Simulation summary

At the r²SCANh level, hexagonal Cd1 Mg1 O2 in P6_3/mmc shows a calculated bandgap energy of 0.54 eV. According to r²SCAN, KNaTa2O6 in Fm-3m (-3% biaxial strain in the (001) plane) has a calculated bandgap energy of 2.76 eV. At the HSE12 level, cubic Fe1 Ge1 Rh1 Ru1 in F-43m shows a calculated bandgap energy of 0.00 eV. According to WC, cubic Au1 Ti1 V2 in F-43m has a calculated bandgap energy of 0.00 eV. At the HSE level, Rb2CdFCl3 in Immm shows a calculated bandgap energy of 4.90 eV. At the rMS-RPBEl level, tetragonal Cu2 Ni1 S4 Si1 in I-42m (remark: not the ground state) shows a calculated bandgap energy of 0.00 eV. According to HSEsol, hcp silver has a calculated bandgap energy of 0.00 eV. Experimentally, Ag (phase not stated) has a band gap of 0 eV (a metal, no gap). At the HSE level, orthorhombic In1 N8 Sc6 Y1 in Cmmm shows a calculated bandgap energy of 1.45 eV. At the HSE level, scheelite-type LuVO4 in I41/a (at 10 GPa) shows a calculated bandgap energy of 4.37 eV. Experiment gives LuVO4 (I41/amd) an optical gap of 3.76 eV (at an unstated temperature, by optical absorption, on a single crystal). At the r²SCAN level, tetragonal Au1 Ti3 Zn2 in P4mm shows a calculated bandgap energy of 0.00 eV. According to AM05, L12 titanium trialuminide has a calculated bandgap energy of 0.00 eV. In experiments on TiAl3 (phase not stated), the band gap is 0 eV (metallic, no gap). According to r²SCAN0, monoclinic Hg1 Mg1 S2 in C2/m (on the lattice of MgHgSe2) has a calculated bandgap energy of 3.44 eV. At the r²SCAN level, monoclinic Ag1 Sc1 Se2 in P2/m shows a calculated bandgap energy of 1.27 eV. At the PBEsol0 level, hexagonal Rb1 Se1 in P-6m2 shows a calculated bandgap energy of 2.38 eV. At the TASK level, orthorhombic Ra3 Sr1 Te4 in Cmmm shows a calculated bandgap energy of 3.30 eV. According to HSE, tetragonal Mg1 S1 Te4 Zn4 in I-4 has a calculated bandgap energy of 2.39 eV. According to optB88-vdW, tetragonal Co1 Fe2 Si1 in I-4m2 has a calculated bandgap energy of 0.00 eV. According to DD-PBE0, monoclinic At1 Br1 Hf2 N2 in C2/c has a calculated bandgap energy of 3.13 eV. At the HSE level, W3ZrTi2N6 in P4/mmm (on the lattice of Hf3ZrTi2N6) shows a calculated bandgap energy of 0.00 eV. According to HSE, InAl2P2Sb in Imm2 (on the lattice of InAl2P2As) has a calculated bandgap energy of 0.69 eV. According to HSE06+D3(BJ), 1T-zirconium ditelluride in P-3m1 has a calculated bandgap energy of 0.00 eV. According to DFT-LDA, tetragonal Al4 Ga2 Y1 Zn1 in P4/mmm has a calculated bandgap energy of 0.00 eV. At the PBEsol+D3 level, Hg2GeSiAs4 in I-4 (+1% uniaxial strain along [001]) shows a calculated bandgap energy of 0.00 eV. At the MS-PBEl level, rhombohedral Ge3 Si5 in R3m (on the lattice of Sn3Si5) shows a calculated bandgap energy of 0.67 eV. According to HSE12, trigonal chromium disulfide in P-3m1 has a calculated bandgap energy of 0.00 eV. At the HSE level, orthorhombic Bi1 Cd1 In1 Mg1 in Pmmm (-2.4% uniaxial strain along [001]) shows a calculated bandgap energy of 0.00 eV. According to HSE, rhombohedral C2 Ge3 Si5 in R3m (at 8 GPa) has a calculated bandgap energy of 0.00 eV. According to HSE, InGa2AlSbP3 in Pm has a calculated bandgap energy of 1.08 eV. At the r²SCAN+rVV10 level, Sr2MgSb2 in Cmc21 shows a calculated bandgap energy of 1.21 eV. According to SOGGA, Pd4AuSn in C2/m (-0.75% uniaxial strain along [001]) has a calculated bandgap energy of 0.00 eV. At the evGW0@PBEsol level, Be2CuAlS4 in I-42m shows a calculated bandgap energy of 3.52 eV. At the HSE level, rhombohedral Ca1 Hg2 S5 Zn2 in R3m shows a calculated bandgap energy of 1.70 eV.